First-principles data

tetragonal Sr2CaPBi (P4/mmm) (P = 1.5 GPa) was studied in DFT-HSE06, where its volume equals 34.5 Å³/atom.
Within vdW-DF-cx, LuAu2 (P6/mmm) (+2.4% uniaxial strain along [0001]) is found to have a volume of 20.4 Å³/atom.
Within HISS, Mo3Co2NiSi3 (P3m1) is found to have a volume of 13.7 Å³/atom.
Experiment gives AgInSe2 (I-42d) a volume of 27.27 Å³/atom (diffraction). Within DFT-HSE06, chalcopyrite AgInSe2 is found to have a volume of 28.3 Å³/atom.
Within DFT-r2SCAN, orthorhombic ReFe2Si3 (Cmmm) (remark: doubtful) is found to have a volume of 14.5 Å³/atom.
cubic Au2Sn3Pb (Pn-3m) was studied in PET-OMat-S (machine-learned potential), where its volume equals 27.0 Å³/atom.
Within rev-vdW-DF2, trigonal Ge3SSe2Te3 (P3m1) is found to have a volume of 24.4 Å³/atom.
Within DFT-r2SCAN, rhombohedral MgZn4SSe4 (R3m) (-0.75% biaxial strain parallel to (10-10)) is found to have a volume of 22.5 Å³/atom.
Pd7In (I4/mmm) was studied in DFT-PBEsol, where its volume equals 15.1 Å³/atom.
Nb6AgPd3 (Amm2) was studied in MS0, where its volume equals 16.8 Å³/atom.
Within SevenNet-0 (machine-learned potential), orthorhombic ScHfNi4Si2 (Amm2) is found to have a volume of 13.8 Å³/atom.
In experiments on Ba2CaCu2Tl2O8 (I4/mmm) at ambient pressure, the volume is 14.52 Å³/atom (diffraction). Within SG4, Tl-2212 (Ba2CaCu2Tl2O8) (P = 4 GPa) is found to have a volume of 13.9 Å³/atom.